First-principles data

crystal & space group & system & method & remark & result & experimental value \\
\hline
Ca$_2$BiTaO$_6$ & Pmm2, No. 25 & - & rev-vdW-DF2 & - & electron effective mass 2.32 m₀ & - \\
Zn5SSe2Te2 & Imm2 & - & PET-OMAD-S+D3(BJ) (machine-learned potential) & - & formation energy per atom -0.5 eV/atom & - \\
ordered ZrGe$_{0.5}$Si$_{1.5}$ & C2/m, No. 12 & - & GGA-PBEsol & - & calculated bandgap 0.0 eV & - \\
ZrTa2TiSi4 & Pmmm & - & GGA-PBE & - & average volume per atom 16 Å³ per atom & - \\
GaTe & - & sheet & SCAN & - & calculated lowest direct band-gap energy E$_{dir}$ 2.107 eV & - \\
LiFeBiNbO$_6$ & Pm, No. 6 & cell parameters taken from LiScBiNbO$_6$ & GGA-PBEsol & - & net magnetization 0.5 μB per atom & - \\
W$_3$MoS$_4$Te$_4$ & P3m1, No. 156 & (0001) biaxial strain, ε = -1% & rev-vdW-DF2 & doubtful: the gap is so narrow that the bands may be crossed or inverted & calculated bandgap 0.0 eV & - \\
HfTaSi$_4$ & F222, No. 22 & - & GGA-PBEsol & doubtful: it includes the strain energy of another functional's geometry & formation energy per atom -0.6 eV/atom & - \\
GeTi$_2$O$_6$ & C222, No. 21 & cell parameters taken from GeHf$_2$O$_6$ & vdW-DF-C09 & - & electron effective mass 1.29 m₀ & - \\
Ti3Al3C5 & P63/mmc & +1% biaxial strain in the (0001) plane & r²SCAN & - & length of lattice vector a 3.245 Å; lattice parameter c 26.08 Å; theoretical density 3.975 g/cm^3; mean NN distance 2.065 Å; shortest Al nearest-neighbour distance 1.873 Å; distance from aluminum to the furthest atom in its first coordination sphere 2.027 Å & - \\
Li2Cr3TeO8 & R-3m & - & mBJ & - & net magnetization 0.6 μB per atom & - \\
Au & Fm-3m & +1.6% biaxial strain in the (001) plane & revPBE & - & average volume per atom 18 Å³ per atom & unstrained Au (Fm-3m): volume 16.96 Å³/atom (diffraction) \\
BaCoMnF$_7$ & C2, No. 5 & - & r²SCAN & - & net magnetization 0.0 μB per atom & - \\
CoZrP$_2$ & P4/nmm, No. 129 & - & r²SCAN & - & lowest optical phonon frequency at Γ (imaginary shown as negative) 94.23 1/cm & - \\
orthorhombic GeS & Pnma & - & rev-vdW-DF2 & - & length of lattice vector a 10.57 Å; unit-cell edge length b 3.685 Å; lattice parameter c 4.278 Å; theoretical density 4.175 g/cm^3; mean NN distance 2.460 Å; shortest Ge nearest-neighbour distance 2.460 Å & a = 10.481, b = 3.646, c = 4.299 Å (diffraction, on the paper's own axes), density 4.2 g/cm³ (orthorhombic, B16 type) \\
CuSnO2 & P4mm & +0.5% biaxial strain in the (001) plane & rev-vdW-DF2 & - & lattice strain perpendicular to the (001) planes -1.058 % & - \\
MoCo$_2$ & Fd$\bar{3}$m, No. 227 & (001) biaxial strain, ε = -1.2% & GGA-PBEsol & - & average volume per atom 12 Å³ per atom & - \\
Nowotny–Juza LiMgAs & - & - & GGA-PBE & - & length of lattice vector a 6.204 Å; theoretical density 2.953 g/cm^3; mean NN distance 2.686 Å; shortest Li nearest-neighbour distance 2.686 Å; distance from lithium to the furthest atom in its first coordination sphere 2.686 Å & a = 6.19 Å (experimental value quoted from Pearson's Handbook) \\
SnBiSbTe$_4$ & - & free-standing 2D crystal & GGA-PBE & - & length of lattice vector a 4.412 Å; mean NN distance 3.106 Å; height difference Δz between the highest and lowest atoms 11.23 Å; shortest Bi nearest-neighbour distance 3.075 Å; distance from bismuth to the furthest atom in its first coordination sphere 3.293 Å & - \\
Ru$_3$Co$_6$Ag$_5$ & P3m1, No. 156 & cell parameters taken from Ru$_3$Co$_6$Cu$_5$ & GGA-PBEsol & doubtful & net magnetization 0.4 μB per atom & - \\
AlB$_2$P$_3$ & Cmcm, No. 63 & under 1 GPa pressure & rev-vdW-DF2 & - & length of lattice vector a 3.376 Å; unit-cell edge length b 18.30 Å; lattice parameter c 6.706 Å; theoretical density 2.269 g/cm^3; mean NN distance 1.914 Å; shortest B nearest-neighbour distance 1.845 Å & - \\
AlB$_2$N$_3$ & Cmc2$_1$, No. 36 & under 16 GPa pressure & AM05 & doubtful & direction-averaged hole mass m$_h$ (harmonic mean) 1.150 m₀ & - \\
PbZrO$_3$ & I4/m, No. 87 & cell parameters taken from PbTiO$_3$ & GGA-PBE & - & direction-averaged hole mass m$_h$ (harmonic mean) 1.183 m₀ & - \\
PbS & F-43m & - & PET-OMat-S (machine-learned potential) & - & average volume per atom 36 Å³ per atom & PbS (Fm-3m): volume 25.91 Å³/atom (150 K, diffraction) \\
Ba$_2$ZrTiO$_6$ & Fm$\bar{3}$m, No. 225 & - & MACE-MPA-0 (machine-learned potential) & - & lowest optical phonon frequency at Γ (imaginary shown as negative) 59.31 1/cm & - \\
GeC & Pm, No. 6 & - & GGA-PBE & - & average volume per atom 13 Å³ per atom & - \\
hexagonal BaVSe$_3$ & - & - & GGA-PBE & - & average volume per atom 25 Å³ per atom & volume 24.87 Å³/atom (diffraction) \\
rutile RuO$_2$ & - & - & GGA-PBEsol & - & lowest optical phonon frequency at Γ (imaginary shown as negative) 179.8 1/cm & - \\
MoMnCoAl & P$\bar{4}$3m, No. 215 & - & GGA-PBE & - & net magnetization 0.2 μB per atom & - \\
LaYAl$_2$O$_6$ & P$\bar{3}$m1, No. 164 & - & MACE-MPA-0 (machine-learned potential) & - & average volume per atom 13 Å³ per atom & - \\
2H-GaSb & - & - & MS2 & - & average volume per atom 28 Å³ per atom & - \\
Zr6CP5 & C2/m & - & SevenNet-l3i5 (machine-learned potential) & - & Voigt–Reuss–Hill shear modulus 55.26 GPa; modulus of elasticity (Hill average) 145.8 GPa & - \\